Computed values

With GGA-PBEsol, we obtain for Zn4BeSe5 in R3m a calculated band gap of 1.55 eV.
Calculations on BaSe in R3m (on the lattice of BaTe) with HSE yield a nearest-neighbor distance averaged over all atoms of 3.509 Å and a mean distance d_avg of the 6 nearest atoms from the Se site of 3.528 Å.
With HSE, we obtain for GeSi4C4Sn in P3m1 a calculated band gap of 0.00 eV.
With HSE, we obtain for Sc2MgSiO6 in R-3 a calculated lowest direct bandgap of 6.626 eV.
With GGA-PBEsol, we obtain for AuInPd2 in P4/mmm a DOS within ~0.2 eV of E_F of 0.297 states/eV per atom, an elastic modulus C11 of 161.8 GPa, an elastic modulus C12 of 173.6 GPa, an elastic modulus C13 of 145.3 GPa, an elastic modulus C33 of 227.3 GPa and an elastic modulus C44 of 65.82 GPa.
With GGA-PBEsol, we obtain for tetragonal NbLaO4 (biaxially strained by +1.6% in the (001) plane) (remark: without LO-TO splitting) a highest phonon wavenumber at q = 0 (without LO–TO splitting) of 782 cm-1. In experiments on NbLaO4 (C2/c), the highest zone-centre phonon is 803 cm⁻¹ (at room temperature, by Raman spectroscopy, on a polycrystal).
With r²SCAN, we obtain for GaAlSe5 in I-4 (1.5 GPa) an a-axis lattice constant of 7.244 Å, a c lattice constant of 6.381 Å, a density of 4.876 g/cc, a nearest-neighbor distance averaged over all atoms of 2.448 Å, a d_min(Al–first shell) of 2.411 Å and a longest Al–X distance (X = first-shell neighbor) of 2.411 Å.
With PET-OMAD-S (machine-learned potential), we obtain for Sc2GaAl2N5 in R3m a volume of 9.7 A^3/atom.